Relaxed structures from a DFT study of interstitial Co in LaAlO3 (R-3c)

They can include metastable forms and reference structures, such as a clean host or a free molecule. Learned potentials proposed many of the starting structures, and made any amorphous part.

A periodic cell (Al40CoLa40O120, charge +3, atomic moments summing to 1.9 μB), relaxed in r2SCAN:
201
Lattice="-2.6844 -4.6495 13.1107 8.0532 7.7492 8.7405 -13.4219 1.5498 4.3702" pbc="T T T"
La -5.404 0.01 3.33
O -2.828 -0.008 3.269
La 0.026 0.012 3.289
O -1.253 2.188 3.284
O 1.436 2.432 3.262
Al -8.052 1.55 4.378
Al -2.691 1.553 4.362
O -4.123 0.908 5.437
O -2.562 3.111 5.439
La -2.686 -1.543 5.483
O -6.796 0.647 5.476
O -1.437 0.667 5.479
O -9.48 0.899 5.451
O 1.252 0.911 5.457
O -7.921 3.102 5.46
La -5.367 3.106 5.463
La -0.027 3.088 5.453
O 2.828 3.107 5.472
Al -0.012 -0.006 6.546
Al 2.653 4.619 6.503
Al -10.736 0.005 6.564
Al -5.376 0.004 6.556
O -1.264 -0.91 7.644
O -9.318 -0.67 7.627
O -3.941 -0.654 7.611
La -8.055 1.543 7.648
La -2.703 1.545 7.638
O -6.626 4.002 7.635
O -1.262 3.968 7.604
O -6.632 -0.902 7.657
O -10.861 1.538 7.672
O -5.502 1.547 7.651
O -0.123 1.52 7.664
O -9.299 3.741 7.675
O 1.426 3.744 7.697
O -3.943 3.751 7.66
O 4.103 4.011 7.65
O 2.691 6.125 7.752
Al -8.057 -1.542 8.743
Al -2.688 -1.531 8.735
Al -10.731 3.096 8.749
Al -5.37 3.099 8.733
Al -0.066 3.057 8.719
Co 4.026 5.424 8.741
O 5.362 4.724 9.729
O -4.11 -2.156 9.815
O -13.318 0.02 9.789
La -10.735 -0.008 9.826
O -7.935 0.011 9.823
La -5.379 0.024 9.823
O -2.557 0.007 9.82
La -0.016 -0.025 9.839
O -1.459 2.428 9.806
O -6.806 2.458 9.815
La -8.018 4.639 9.781
O -5.252 4.647 9.825
La -2.686 4.637 9.83
O -0.011 4.637 9.848
O 3.95 6.838 9.832
O 1.271 7.057 9.818
O 6.627 7.104 9.784
O -1.413 -2.419 9.851
O -9.492 2.21 9.87
O -4.127 2.214 9.861
O 1.215 2.204 9.901
O -1.424 6.881 9.863
La 2.278 4.368 10.17
Al -5.365 -3.02 10.901
Al -2.702 1.539 10.916
Al -8.062 1.554 10.922
Al -5.312 6.172 10.899
Al -0.057 6.226 10.952
Al 5.4 6.229 10.979
O -3.9 -3.754 11.951
O -10.835 -1.583 12.048
O -0.128 -1.558 12.032
La -13.39 -1.532 11.994
La -8.056 -1.524 12.007
O -5.483 -1.546 12.038
La -2.668 -1.524 12.012
O 1.426 0.606 12.037
O -9.313 0.651 12.038
O -3.952 0.658 12.031
O -12.001 0.857 11.98
O -6.639 0.896 11.991
O -1.271 0.869 12
La -10.769 3.044 12.016
O -8.194 3.111 12.02
La -5.356 3.091 12.006
O -2.796 3.086 12.035
O -6.64 5.342 12.034
O 4.085 5.277 12.01
O -3.945 5.517 11.988
O 1.367 5.515 12.049
O -5.358 7.761 12.004
La -2.685 7.76 12.019
O -0.118 7.75 12.027
La -0.134 3.042 12.121
O 2.516 3.038 12.103
O -1.285 5.318 12.062
Al -10.732 -0.016 13.116
Al -5.375 0.016 13.106
Al 0.004 -0.019 13.116
Al -8.034 4.582 13.111
Al -2.701 4.655 13.119
Al 2.678 4.648 13.182
La -10.751 -3.092 14.215
O -7.913 -3.111 14.202
O -2.562 -3.07 14.188
La -5.338 -3.045 14.206
O -9.468 -0.897 14.23
O -4.106 -0.857 14.242
O -12.155 -0.659 14.19
O -6.793 -0.651 14.184
O -1.42 -0.64 14.207
O -10.624 1.546 14.183
La -8.052 1.525 14.215
La -2.715 1.532 14.228
La 2.681 1.533 14.202
O -5.271 1.583 14.174
O 0.124 1.56 14.187
O -1.44 3.755 14.24
O 3.943 3.764 14.23
O -9.505 3.998 14.204
O -4.127 4.008 14.186
O 1.245 4.017 14.23
La -5.317 6.207 14.198
O -2.599 6.21 14.2
La -0.026 6.198 14.225
O 2.815 6.211 14.194
O -4.107 8.43 14.247
O -6.813 3.823 14.255
Al -8.044 -1.555 15.3
Al -13.404 -1.539 15.306
Al -2.673 -1.544 15.306
Al -10.742 3.02 15.322
Al -5.375 3.106 15.298
Al -0.003 3.098 15.314
O -3.94 2.42 16.349
O -6.634 7.043 16.304
O -9.3 -2.458 16.407
O -14.647 -2.428 16.416
O -11.979 -2.213 16.361
O -6.615 -2.21 16.352
La -10.727 -0.022 16.398
O -8.172 -0.012 16.399
La -5.371 0.006 16.396
O -2.789 -0.02 16.433
La 0.001 -0.008 16.368
O -6.632 2.194 16.388
O -1.248 2.179 16.41
O -9.311 2.422 16.367
O 1.426 2.435 16.362
La -8.053 4.622 16.432
O -5.485 4.629 16.417
La -2.696 4.647 16.398
O -0.142 4.629 16.428
O 5.244 4.639 16.405
La 2.687 4.667 16.391
O -3.951 6.845 16.398
Al 2.691 1.551 17.41
Al -16.041 -3.057 17.503
Al -8.049 1.542 17.479
Al -2.681 1.553 17.488
Al -5.372 6.196 17.474
O -7.912 3.12 18.535
O -2.57 3.12 18.545
La -0.001 3.127 18.53
O 2.853 3.161 18.489
La -13.403 -1.545 18.584
O -12.166 0.654 18.611
O -6.789 0.67 18.595
O -9.474 0.902 18.565
O -4.102 0.905 18.564
O 1.284 0.922 18.582
La -5.359 3.101 18.564
O -4.114 5.329 18.613
O 1.259 5.327 18.596
O -6.805 5.57 18.552
O -1.421 5.554 18.574
O -1.419 0.706 18.658
Al -8.05 4.651 19.649
Al -10.731 -0.004 19.666
Al -5.371 -0.005 19.657
Al -2.678 4.643 19.664
La 3.091 1.831 20.422
La -8.027 1.549 20.738
O -9.298 3.732 20.733
O -1.241 3.925 20.707
O -6.613 3.994 20.722
O -10.869 1.538 20.768
O -5.454 1.539 20.762
La -2.736 1.542 20.765
O -3.927 3.74 20.776
O 1.451 3.751 20.758
Al -5.352 3.094 21.843
Al -0.02 3.167 21.852
La -7.919 4.707 22.841
O -9.42 2.234 22.913
O -6.769 2.431 22.9
O -5.257 4.663 22.928

A periodic cell (Al40CoLa40O120, charge +1), relaxed in r2SCAN:
201
Lattice="-2.6844 -4.6495 13.1107 8.0532 7.7492 8.7405 -13.4219 1.5498 4.3702" pbc="T T T"
O 1.43 2.427 3.25
La -5.379 -0.004 3.293
O -2.812 -0.023 3.311
La 0.012 0.001 3.284
O -1.254 2.173 3.272
Al -8.052 1.549 4.377
Al -2.684 1.55 4.366
O -2.549 3.121 5.423
O 2.813 3.123 5.432
La -2.684 -1.544 5.47
O -6.795 0.657 5.483
O -1.429 0.672 5.493
O -9.476 0.92 5.471
O -4.115 0.921 5.457
O 1.254 0.927 5.471
La -5.366 3.101 5.463
La -0.009 3.098 5.46
Al 2.675 4.633 6.533
Al -10.738 0.003 6.565
Al -5.374 0.003 6.556
Al -0.004 -0.001 6.555
La 5.673 6.398 7.391
O -6.635 -0.915 7.646
O -1.262 -0.927 7.64
O -9.318 -0.669 7.63
O -3.943 -0.658 7.62
La -2.695 1.547 7.64
O -3.945 3.73 7.642
O 4.102 3.918 7.588
O -6.626 3.992 7.629
O -1.272 3.966 7.611
O -10.871 1.529 7.689
La -8.054 1.549 7.651
O -5.511 1.534 7.67
O -0.141 1.515 7.685
O -9.307 3.728 7.656
O 1.401 3.729 7.661
O 2.594 6.164 7.699
Al -8.057 -1.545 8.745
Al -2.686 -1.538 8.738
Al -10.738 3.099 8.747
Al -5.37 3.1 8.736
Al -0.049 3.071 8.727
Co 4.027 5.424 8.741
O -4.107 -2.155 9.831
O -13.293 0.025 9.794
La -10.736 0.004 9.835
O -7.921 0.024 9.808
La -5.378 0.016 9.83
O -2.544 0.016 9.808
La -0.01 -0.013 9.836
O -1.447 2.449 9.827
O -6.798 2.473 9.831
La -2.679 4.645 9.831
La -8.043 4.653 9.819
O -5.227 4.658 9.805
O 0.012 4.658 9.825
O 1.253 7.094 9.843
O 6.653 7.119 9.822
O -1.418 -2.426 9.854
O -9.485 2.225 9.875
O -4.12 2.211 9.859
O 1.232 2.215 9.888
O -1.432 6.882 9.868
O 3.952 6.931 9.894
La 2.38 4.451 10.09
Al -5.366 -3.045 10.907
Al -2.695 1.543 10.921
Al -8.055 1.552 10.928
Al -5.321 6.176 10.904
Al -0.048 6.223 10.949
Al 5.379 6.215 10.95
O -3.916 -3.765 11.965
O -5.493 -1.559 12.047
O -0.141 -1.565 12.044
La -13.402 -1.542 12.004
La -8.05 -1.545 12.018
La -2.676 -1.537 12.017
O -9.312 0.631 12.024
O -3.945 0.637 12.018
O 1.423 0.605 12.021
O -11.999 0.868 11.988
O -6.627 0.883 11.989
O -1.266 0.877 12
La -10.746 3.09 12.025
La -5.365 3.096 12.015
O -2.81 3.078 12.047
O -6.621 5.304 12.01
O -1.281 5.295 12.042
O 4.089 5.276 12.029
O -3.937 5.516 11.986
O 1.373 5.525 12.048
O -5.38 7.741 12.028
O -0.141 7.74 12.048
La -2.689 7.755 12.022
O -10.864 -1.581 12.055
O 2.521 3.044 12.101
O -8.179 3.077 12.05
La -0.086 3.064 12.088
Al -10.736 -0.006 13.114
Al -5.369 0.006 13.109
Al 0.002 -0.012 13.115
Al -8.047 4.618 13.108
Al -2.696 4.654 13.119
Al 2.679 4.649 13.167
La -10.74 -3.096 14.21
O -7.926 -3.077 14.173
La -5.36 -3.092 14.2
O -2.543 -3.064 14.169
O -9.478 -0.883 14.235
O -4.106 -0.868 14.236
O -12.161 -0.636 14.205
O -6.793 -0.63 14.2
O -1.422 -0.623 14.213
La -8.053 1.545 14.207
La -2.703 1.544 14.22
La 2.686 1.539 14.202
O -10.612 1.558 14.177
O -5.241 1.581 14.168
O 0.141 1.57 14.173
O -6.796 3.797 14.235
O -1.431 3.759 14.234
O 3.942 3.765 14.235
O -9.485 3.988 14.224
O -4.117 4.026 14.204
O 1.252 4.028 14.234
O -7.962 6.235 14.154
La -5.357 6.211 14.195
O -2.567 6.221 14.186
La -0.017 6.204 14.218
O 2.823 6.219 14.189
O -4.096 8.433 14.242
Al -8.05 -1.552 15.296
Al -13.41 -1.542 15.303
Al -2.68 -1.549 15.299
Al -10.74 3.045 15.316
Al -5.372 3.105 15.296
Al -0.001 3.099 15.311
O -6.62 -2.225 16.349
O -6.635 7.061 16.338
O -9.307 -2.473 16.393
O -14.659 -2.449 16.397
O -11.986 -2.211 16.365
La -10.728 -0.018 16.393
O -8.185 -0.025 16.416
La -5.369 -0.003 16.388
O -2.812 -0.024 16.43
La 0 -0.007 16.383
O -6.632 2.176 16.374
O -1.253 2.168 16.391
O -9.317 2.417 16.373
O -3.942 2.429 16.359
O 1.428 2.435 16.358
La -8.061 4.643 16.396
O -5.508 4.625 16.423
O -0.151 4.626 16.431
O 5.229 4.629 16.421
La -2.691 4.65 16.397
La 2.684 4.661 16.391
O -3.952 6.83 16.387
Al 2.69 1.55 17.426
Al -16.057 -3.071 17.497
Al -8.048 1.545 17.479
Al -2.68 1.552 17.487
Al -5.372 6.197 17.477
O -7.902 3.123 18.532
O -2.545 3.124 18.541
O 2.848 3.155 18.493
La -13.409 -1.546 18.583
O -10.594 -1.534 18.553
O -12.163 0.658 18.603
O -6.787 0.669 18.593
O -1.418 0.688 18.625
O -9.471 0.914 18.576
O -4.101 0.919 18.577
O 1.281 0.923 18.565
La -5.363 3.099 18.567
La 0.009 3.106 18.568
O -4.111 5.32 18.605
O 1.264 5.331 18.59
O -6.799 5.581 18.573
O -1.42 5.573 18.59
Al -10.732 -0.003 19.667
Al -5.368 -0.003 19.658
Al -2.68 4.644 19.668
Al -8.051 4.65 19.653
La -8.036 1.545 20.744
O -9.305 3.721 20.729
O 1.432 3.761 20.74
O -6.621 3.99 20.729
O -1.256 3.953 20.728
O -10.876 1.531 20.774
O -5.485 1.529 20.777
La -2.695 1.54 20.768
O -3.936 3.724 20.76
Al -5.356 3.095 21.845
Al -0.005 3.132 21.856
O -9.426 2.224 22.916
O -6.772 2.454 22.922
La -7.965 4.685 22.876
O -5.243 4.672 22.917

A periodic cell (Al40CoLa40O120, atomic moments summing to 1 μB), relaxed in r2SCAN:
201
Lattice="-2.6844 -4.6495 13.1107 8.0532 7.7492 8.7405 -13.4219 1.5498 4.3702" pbc="T T T"
O 1.426 2.422 3.233
La -5.364 0 3.283
O -2.785 -0.027 3.34
La 0.004 0.001 3.283
O -1.253 2.177 3.276
Al -2.68 1.549 4.371
Al -8.052 1.551 4.373
O -2.557 3.122 5.42
O 2.785 3.128 5.401
La -2.68 -1.541 5.463
O -6.801 0.662 5.492
O -1.425 0.678 5.507
O -9.478 0.924 5.466
O -4.115 0.924 5.461
O 1.254 0.924 5.464
La -5.37 3.1 5.462
La -0.003 3.1 5.456
Al 2.676 4.64 6.535
Al -10.735 0.004 6.564
Al -5.372 0.003 6.556
Al 0.003 0.003 6.561
La 5.634 6.364 7.425
O 4.102 3.826 7.526
O -6.629 -0.916 7.649
O -1.258 -0.926 7.647
O -9.311 -0.662 7.623
O -3.94 -0.656 7.622
La -2.691 1.546 7.641
La -8.052 1.551 7.649
O -9.306 3.727 7.65
O -3.943 3.727 7.644
O -6.62 3.989 7.618
O -1.273 3.967 7.606
O -10.864 1.529 7.689
O -5.51 1.534 7.671
O -0.136 1.521 7.686
O 1.397 3.737 7.65
Al -8.058 -1.544 8.741
Al -2.685 -1.54 8.739
Al -10.742 3.102 8.739
Al -5.369 3.1 8.737
Al -0.041 3.08 8.726
Co 4.027 5.425 8.74
O -4.11 -2.16 9.83
O -13.28 0.02 9.812
La -10.734 0.012 9.838
O -7.923 0.029 9.802
La -5.376 0.014 9.831
O -2.542 0.014 9.811
La -0.004 -0.005 9.833
O -6.796 2.471 9.827
O -1.445 2.451 9.822
La -2.676 4.649 9.83
La -8.056 4.651 9.827
O -5.225 4.657 9.805
O 0.015 4.661 9.822
O 1.251 7.1 9.838
O 6.656 7.113 9.83
O -1.426 -2.434 9.856
O -9.483 2.238 9.879
O -4.118 2.207 9.858
O 1.237 2.221 9.884
O -1.434 6.884 9.867
O 3.952 7.024 9.955
La 2.42 4.486 10.055
Al -5.37 -3.056 10.909
Al -8.049 1.549 10.928
Al -2.692 1.544 10.921
Al -5.326 6.177 10.907
Al -0.041 6.223 10.943
Al 5.378 6.21 10.945
O -3.921 -3.769 11.967
O -10.881 -1.564 12.045
La -8.052 -1.551 12.02
O -5.491 -1.564 12.044
O -0.142 -1.562 12.04
La -13.407 -1.543 12.009
La -2.681 -1.543 12.017
O -9.31 0.628 12.02
O -3.938 0.632 12.02
O 1.426 0.611 12.021
O -11.996 0.882 11.992
O -6.616 0.871 11.982
O -1.258 0.886 11.995
La -10.727 3.112 12.02
La -5.371 3.096 12.018
O -2.808 3.079 12.042
O -6.619 5.301 12.012
O -1.277 5.297 12.039
O 4.096 5.285 12.036
O -3.934 5.517 11.984
O 1.378 5.532 12.046
O -5.383 7.739 12.029
O -0.143 7.743 12.045
La -2.691 7.752 12.019
O 2.53 3.05 12.095
O -8.15 3.051 12.064
La -0.068 3.077 12.074
Al -10.741 0.004 13.112
Al -5.365 -0.002 13.109
Al 0.001 -0.008 13.112
Al -8.044 4.625 13.11
Al -2.693 4.653 13.116
Al 2.682 4.652 13.159
La -10.735 -3.094 14.202
La -5.379 -3.111 14.202
O -2.547 -3.07 14.164
O -7.956 -3.049 14.157
O -9.49 -0.869 14.24
O -4.11 -0.881 14.229
O -12.168 -0.631 14.202
O -6.795 -0.627 14.201
O -1.426 -0.623 14.204
La -2.7 1.544 14.214
La 2.688 1.544 14.201
O -10.615 1.565 14.177
La -8.054 1.552 14.2
O -5.225 1.566 14.176
O 0.143 1.571 14.171
O -6.782 3.751 14.219
O -1.427 3.759 14.227
O 3.944 3.766 14.236
O -9.472 3.98 14.22
O -4.109 4.02 14.204
O 1.256 4.027 14.23
O -7.864 6.171 14.242
La -5.364 6.207 14.204
O -2.557 6.22 14.187
La -0.011 6.205 14.213
O 2.824 6.22 14.192
O -4.095 8.433 14.244
Al -2.687 -1.552 15.29
Al -13.413 -1.542 15.3
Al -8.057 -1.548 15.293
Al -10.736 3.057 15.312
Al -5.368 3.099 15.294
Al -0.001 3.1 15.307
O -6.623 -2.237 16.342
O -9.309 -2.469 16.393
O -14.66 -2.45 16.399
O -11.988 -2.206 16.364
La -10.729 -0.012 16.391
O -8.182 -0.027 16.42
La -5.371 -0.011 16.383
O -2.826 -0.019 16.409
La -0.005 -0.007 16.387
O -6.624 2.173 16.383
O -1.258 2.174 16.384
O -9.312 2.418 16.372
O -3.941 2.441 16.365
O 1.426 2.434 16.356
O -5.513 4.633 16.411
O -0.15 4.633 16.421
O 5.227 4.63 16.421
La -8.054 4.652 16.381
La -2.684 4.652 16.394
La 2.683 4.657 16.391
O -3.943 6.831 16.392
O -6.622 7.092 16.377
Al 2.687 1.549 17.433
Al -16.065 -3.079 17.495
Al -8.048 1.546 17.479
Al -2.684 1.55 17.479
Al -5.369 6.201 17.482
O -7.902 3.118 18.541
O -2.539 3.117 18.55
O 2.839 3.151 18.496
La -13.414 -1.545 18.579
O -10.596 -1.533 18.551
O -12.165 0.658 18.599
O -6.795 0.664 18.598
O -1.43 0.658 18.584
O -9.476 0.917 18.572
O -4.109 0.92 18.569
O 1.274 0.915 18.555
La -5.368 3.099 18.567
La 0.002 3.099 18.581
O -4.112 5.31 18.597
O 1.26 5.332 18.59
O -6.794 5.577 18.578
O -1.428 5.578 18.578
Al -10.733 -0.002 19.665
Al -5.371 -0.003 19.657
Al -8.051 4.651 19.654
Al -2.684 4.652 19.667
La -8.041 1.546 20.749
O -0.188 1.581 20.719
O -9.308 3.724 20.732
O 1.42 3.771 20.741
O -6.625 3.991 20.734
O -1.271 4 20.742
O -10.877 1.531 20.77
O -5.495 1.531 20.775
La -2.688 1.544 20.757
O -3.943 3.731 20.757
Al -5.359 3.098 21.845
Al -0.009 3.125 21.852
O -9.43 2.219 22.916
O -6.775 2.454 22.922
La -7.984 4.674 22.888
O -5.244 4.672 22.92

A periodic cell (Al40CoLa40O120, charge +2, atomic moments summing to 1 μB), relaxed in r2SCAN:
201
Lattice="-2.6844 -4.6495 13.1107 8.0532 7.7492 8.7405 -13.4219 1.5498 4.3702" pbc="T T T"
O 1.442 2.414 3.232
La -5.389 -0.003 3.304
O -2.799 -0.027 3.306
La 0.016 0.003 3.282
O -1.244 2.176 3.285
Al -8.051 1.548 4.375
Al -2.687 1.551 4.362
O -4.127 0.915 5.436
O -2.572 3.124 5.418
O 2.8 3.124 5.431
La -2.684 -1.543 5.476
O -6.805 0.66 5.494
O -1.441 0.685 5.506
O -9.486 0.911 5.452
O 1.244 0.921 5.452
La -5.365 3.101 5.46
La -0.015 3.093 5.454
Al -0.006 -0.004 6.548
Al 2.674 4.617 6.52
Al -10.738 0.003 6.562
Al -5.376 0.003 6.553
O -1.253 -0.923 7.649
O -9.312 -0.681 7.608
O -3.933 -0.665 7.597
La -8.055 1.546 7.646
La -2.698 1.541 7.635
O 4.114 3.94 7.588
O -6.617 3.987 7.612
O -1.26 3.954 7.59
O -6.627 -0.912 7.658
O -10.85 1.524 7.689
O -5.493 1.534 7.666
O -0.113 1.507 7.685
O -9.294 3.732 7.672
O -3.936 3.736 7.655
O 1.416 3.734 7.687
O 2.671 6.123 7.749
Al -8.06 -1.545 8.741
Al -2.686 -1.535 8.733
Al -10.735 3.096 8.745
Al -5.371 3.099 8.732
Al -0.058 3.061 8.72
Co 4.026 5.423 8.739
O 5.382 4.723 9.728
O -4.117 -2.154 9.81
O -13.328 0.03 9.773
La -10.737 -0.002 9.827
O -7.946 0.024 9.8
La -5.384 0.019 9.823
O -2.564 0.015 9.804
La -0.013 -0.02 9.834
O -1.463 2.44 9.805
O -6.812 2.467 9.812
La -8.033 4.649 9.804
La -2.685 4.639 9.826
O -5.249 4.656 9.803
O -0.008 4.651 9.829
O 1.246 7.077 9.82
O 6.637 7.113 9.79
O -1.425 -2.415 9.867
O -9.497 2.231 9.891
O -4.133 2.217 9.873
O 1.212 2.217 9.914
O -1.44 6.887 9.881
O 3.939 6.907 9.89
La 2.309 4.399 10.145
Al -5.365 -3.032 10.9
Al -2.699 1.538 10.915
Al -8.059 1.551 10.923
Al -5.313 6.17 10.896
Al -0.056 6.226 10.95
Al 5.38 6.229 10.958
O -3.895 -3.769 11.934
O -0.12 -1.568 12.044
La -13.392 -1.539 11.997
La -8.053 -1.538 12.009
La -2.669 -1.533 12.013
O -9.303 0.635 12.037
O -3.939 0.642 12.03
O 1.433 0.601 12.037
O -11.989 0.846 11.958
O -6.623 0.871 11.965
O -1.259 0.863 11.981
La -10.751 3.078 12.021
O -8.163 3.079 12.049
La -5.36 3.091 12.006
O -2.789 3.074 12.046
O -6.615 5.319 12.027
O 4.092 5.268 12.027
O -3.929 5.51 11.965
O 1.373 5.515 12.039
O -5.361 7.746 12.017
O -0.119 7.74 12.044
La -2.684 7.756 12.019
O -10.827 -1.595 12.064
O -5.47 -1.563 12.051
La -0.118 3.049 12.11
O 2.526 3.037 12.106
O -1.274 5.302 12.061
Al -10.733 -0.011 13.112
Al -5.373 0.008 13.105
Al 0.003 -0.018 13.114
Al -8.047 4.602 13.096
Al -2.701 4.654 13.116
Al 2.678 4.648 13.177
La -10.745 -3.095 14.21
O -7.943 -3.081 14.168
La -5.354 -3.081 14.197
O -2.569 -3.06 14.163
O -12.167 -0.645 14.187
O -6.802 -0.638 14.181
O -1.431 -0.63 14.199
La -8.053 1.534 14.208
La -2.713 1.535 14.22
La 2.681 1.533 14.202
O -10.636 1.561 14.166
O -5.278 1.591 14.155
O 0.119 1.569 14.171
O 3.931 3.77 14.249
O -9.505 3.998 14.21
O -4.132 4.02 14.184
O 1.238 4.024 14.223
La -5.337 6.207 14.193
O -2.6 6.22 14.183
La -0.021 6.202 14.218
O 2.808 6.22 14.184
O -9.482 -0.874 14.253
O -4.116 -0.85 14.258
O -6.818 3.834 14.265
O -1.446 3.764 14.252
O -4.109 8.442 14.256
Al -8.047 -1.554 15.296
Al -13.406 -1.541 15.302
Al -2.677 -1.549 15.3
Al -10.741 3.029 15.318
Al -5.375 3.106 15.293
Al -0.003 3.097 15.312
O -11.973 -2.221 16.343
O -6.608 -2.234 16.326
O -3.933 2.408 16.33
O 1.438 2.428 16.339
O -6.633 7.031 16.291
O -9.294 -2.471 16.406
O -14.644 -2.443 16.412
La -10.723 -0.023 16.395
O -8.158 -0.027 16.418
La -5.368 -0.003 16.389
O -2.778 -0.033 16.444
La 0 -0.009 16.372
O -6.625 2.183 16.384
O -1.242 2.169 16.409
O -9.308 2.407 16.352
La -8.057 4.63 16.414
O -5.476 4.617 16.43
La -2.694 4.649 16.395
O -0.133 4.619 16.437
O 5.25 4.628 16.417
La 2.687 4.665 16.386
O -3.947 6.835 16.397
Al 2.691 1.549 17.411
Al -16.048 -3.063 17.498
Al -8.046 1.543 17.477
Al -2.679 1.551 17.487
Al -5.374 6.196 17.471
O -7.921 3.128 18.52
O -2.577 3.13 18.528
La 0.002 3.114 18.543
O 2.843 3.16 18.481
O -6.812 5.577 18.549
La -13.407 -1.545 18.581
O -10.612 -1.537 18.552
O -12.173 0.662 18.621
O -6.794 0.68 18.609
O -9.479 0.91 18.56
O -4.106 0.912 18.56
O 1.277 0.929 18.561
La -5.359 3.099 18.561
O -4.121 5.34 18.628
O 1.255 5.338 18.605
O -1.428 5.564 18.574
O -1.42 0.716 18.667
Al -8.051 4.649 19.646
Al -10.73 -0.005 19.664
Al -5.368 -0.005 19.655
Al -2.677 4.641 19.664
La 3.059 1.798 20.443
La -8.033 1.545 20.739
O -9.292 3.723 20.735
O 1.452 3.749 20.748
O -1.235 3.911 20.692
O -6.607 3.982 20.705
O -10.862 1.527 20.774
O -5.453 1.526 20.775
La -2.717 1.539 20.766
O -3.921 3.727 20.774
Al -5.353 3.093 21.841
Al -0.006 3.145 21.862
La -7.936 4.697 22.847
O -9.426 2.232 22.919
O -6.78 2.445 22.897
O -5.264 4.672 22.911

A periodic cell (Al16CoLa16O48, atomic moments summing to 1 μB), relaxed in r2SCAN with forces of up to 0.11 eV/Å left:
81
Lattice="-5.3688 3.0997 8.7405 -5.3688 -3.0997 -8.7405 0 -6.1993 8.7405" pbc="T T T"
La -5.336 -3.122 -5.477
O -5.414 -4.576 -3.412
O -3.995 -2.3 -3.257
O -6.682 -2.213 -3.177
Al -5.333 -3.113 -2.226
O -3.989 -4.045 -1.206
La -5.338 -6.272 -1.126
O -6.682 -3.971 -1.15
La -8.005 -1.561 -1.076
La -2.672 -1.563 -1.076
O -5.261 -1.65 -1.004
Al -10.7 -0.027 0.011
Al -5.333 -0.007 -0.012
La -5.329 -3.42 0.87
O -5.416 -7.705 0.979
O -8.086 -3.051 0.975
O -2.716 -3.05 0.974
O -6.778 -0.694 1.034
O -3.978 -5.477 1.091
O -1.301 -0.755 1.117
O -3.903 -0.62 1.102
O -6.714 -5.397 1.17
O -9.379 -0.675 1.197
Al -5.332 -6.257 2.2
Al -8.03 -1.564 2.186
Co -5.335 -1.565 2.186
Al -2.636 -1.562 2.182
O -3.991 -7.12 3.187
O -1.288 -2.452 3.173
O -6.652 -7.039 3.273
La -8.021 -4.66 3.271
La -2.66 -4.655 3.266
O -6.767 -2.508 3.27
O -9.364 -2.368 3.251
O -3.889 -2.429 3.338
O -5.263 -4.75 3.371
O -7.956 -0.076 3.396
O -2.579 -0.074 3.394
La -5.34 0.295 3.496
Al -7.982 -7.74 4.388
Al -2.683 -7.741 4.383
Al -10.703 -3.098 4.356
Al -5.337 -3.12 4.383
O -2.747 -6.121 5.349
O -8.087 -6.117 5.357
La -7.993 -1.561 5.446
La -2.662 -1.565 5.45
O -5.404 -1.477 5.375
La -5.334 -6.203 5.473
O -6.67 -3.855 5.494
O -1.307 -3.849 5.487
O -3.985 0.846 5.518
O -9.367 -3.76 5.562
O -4.011 -3.774 5.566
O -6.679 0.919 5.575
Al -7.999 -4.66 6.558
Al -2.668 -4.665 6.552
Al -5.333 -0.012 6.595
O -6.657 -5.555 7.542
O -1.298 -5.563 7.548
O -3.985 -0.913 7.548
O -9.357 -5.473 7.626
O -3.998 -5.474 7.615
La -5.334 -3.122 7.635
O -6.672 -0.826 7.626
O -7.916 -3.203 7.759
O -2.584 -3.209 7.754
O -5.252 1.452 7.778
Al -7.987 -1.584 8.726
Al -2.686 -1.585 8.723
O -5.405 -4.572 9.738
La -8.009 -4.669 9.844
La -2.65 -4.663 9.835
O -4.016 -2.284 9.839
La -5.331 -0.002 9.844
O -6.679 -2.205 9.924
Al -5.336 -3.066 10.911
O -3.953 -3.928 11.94
O -6.692 -3.849 12.017
O -5.254 -1.623 12.135
La -5.33 -3.051 14.239

A periodic cell (Al16CoLa16O48, charge +2, atomic moments summing to 1 μB), relaxed in r2SCAN:
81
Lattice="-5.3688 3.0997 8.7405 -5.3688 -3.0997 -8.7405 0 -6.1993 8.7405" pbc="T T T"
La -5.358 -3.107 -5.479
Al -8.031 -1.565 -4.345
O -4.159 -2.283 -3.38
O -5.427 -4.662 -3.295
O -6.82 -2.366 -3.189
Al -5.375 -3.096 -2.195
La -5.279 -6.153 -1.158
O -3.923 -3.881 -1.22
La -8.051 -1.57 -1.102
O -5.287 -1.571 -1.064
La -2.678 -1.564 -1.107
O -6.601 -3.884 -1.004
Al -8.05 -4.61 -0.034
Al -10.687 -0.046 -0.029
Al -5.389 -0.021 -0.042
O -4.1 -5.395 0.984
O -6.815 -0.763 1.016
O -1.437 -0.743 0.964
O -5.322 -7.739 1.052
O -8.127 -3.107 1.063
La -5.377 -3.138 1.086
O -2.772 -3.089 1.076
O -6.743 -5.393 1.164
O -9.505 -0.826 1.189
O -4.13 -0.773 1.224
Al -5.312 -6.189 2.197
Al -8.107 -1.598 2.155
Al -2.66 -1.597 2.182
Co -4.026 0.758 2.178
O -3.913 -6.961 3.162
O -6.678 -2.395 3.189
O -1.25 -2.31 3.158
O -2.65 0.001 3.243
O -6.603 -7.015 3.344
La -8.043 -4.654 3.264
O -5.283 -4.674 3.283
La -2.685 -4.671 3.261
O -8.101 -0.052 3.307
O -9.32 -2.401 3.359
O -3.953 -2.352 3.391
La -5.748 -0.229 3.586
Al -2.732 -7.739 4.382
Al -5.369 -3.176 4.387
O -6.816 -3.913 5.35
O -1.451 -3.871 5.308
O -4.152 0.761 5.345
O -8.139 -6.221 5.425
La -5.365 -6.215 5.455
O -2.739 -6.214 5.451
La -8.141 -1.638 5.509
O -5.483 -1.621 5.519
La -2.689 -1.572 5.453
O -9.496 -3.904 5.57
O -4.128 -3.918 5.568
O -6.849 0.702 5.583
Al -8.045 -4.69 6.547
Al -2.681 -4.666 6.487
Al -5.368 -0.019 6.606
O -6.601 -5.422 7.541
O -1.199 -5.386 7.51
O -3.921 -0.77 7.522
O -7.984 -3.119 7.641
La -5.359 -3.114 7.64
O -2.575 -3.068 7.577
O -5.302 1.533 7.635
O -9.259 -5.495 7.738
O -3.897 -5.455 7.743
O -6.599 -0.807 7.79
Al -8.039 -1.557 8.746
La -2.3 -4.459 9.504
O -4.098 -2.327 9.707
La -8.06 -4.677 9.83
O -5.395 -4.683 9.844
La -5.363 -0.016 9.831
O -6.803 -2.378 9.932
Al -5.394 -3.088 10.911
O -3.921 -3.91 11.869
O -5.288 -1.601 12.021
O -6.613 -3.953 12.123
Al -5.382 -0.029 13.086
La -5.374 -3.123 14.198
